According to linear response in r2SCAN, Zr (R-3m) (spin-orbit: if heavy) has a λ_e-ph of 1.15. Experiment gives Zr (hcp, P63/mmc) an electron–phonon coupling constant of 0.41 (by McMillan's formula, Coulomb pseudopotential taken as 0.13). According to linear response in r2SCAN, Mg2AlN2 (P-3m1) (spin-orbit: if heavy) has a λ_e-ph of 0.27. At the linear response in r2SCAN level, ordered Sc0.2Al0.8TiN2 (P3m1) (spin-orbit: if heavy) shows a λ_e-ph of 0.73. At the linear response in r2SCAN level, Zr2Nb3C4O (R-3m) shows a λ_e-ph of 0.99. At the linear response in r2SCAN level, ZrHgCd2 (P4/mmm) shows a λ_e-ph of 0.45. According to linear response in r2SCAN, Na6RhH8 (Fm-3m) has a λ_e-ph of 0.33. According to linear response in r2SCAN, ZrNb7 (Im-3m) has a λ_e-ph of 1.90. According to linear response in r2SCAN, YO (R-3m) has a λ_e-ph of 0.17. At the linear response in r2SCAN level, Pd3B (Pnma) shows a λ_e-ph of 0.28. At the linear response in r2SCAN level, LiAl7 (P4/mmm) shows a λ_e-ph of 0.42. According to linear response in PBEsol, ScCoB4 (Pbam) has a λ_e-ph of 0.35. According to linear response in r2SCAN, Li3MgB6C6 (P-31m) (spin-orbit: if heavy) has a λ_e-ph of 0.90. According to linear response in r2SCAN, ordered Hf0.125Zr0.875N (Fm-3m) has a λ_e-ph of 0.85. According to linear response in r2SCAN, Zr3Ru2CuIn3 (P-62m) has a λ_e-ph of 0.46. According to linear response in r2SCAN, ScB2C2 (P4/mbm) (spin-orbit: if heavy) has a λ_e-ph of 0.44. According to linear response in r2SCAN, Sc3AlO (Pm-3m) (spin-orbit: if heavy) has a λ_e-ph of 0.41. At the linear response in r2SCAN level, CoBe4Si (F-43m) (spin-orbit: if heavy) shows a λ_e-ph of 0.33. At the linear response in r2SCAN level, rock-salt ZrN (Fm-3m) shows a λ_e-ph of 0.84. Measurements on it find an electron–phonon coupling constant of 0.6266 (by McMillan's formula). According to linear response in r2SCAN, Mg5B6O2 (R-3m) (spin-orbit: if heavy) has a λ_e-ph of 0.62. At the linear response in r2SCAN level, Pd6PH2 (Pmma) (spin-orbit: if heavy) shows a λ_e-ph of 0.71. At the linear response in r2SCAN level, perovskite-type Sc3InB (spin-orbit: if heavy) shows a λ_e-ph of 0.61.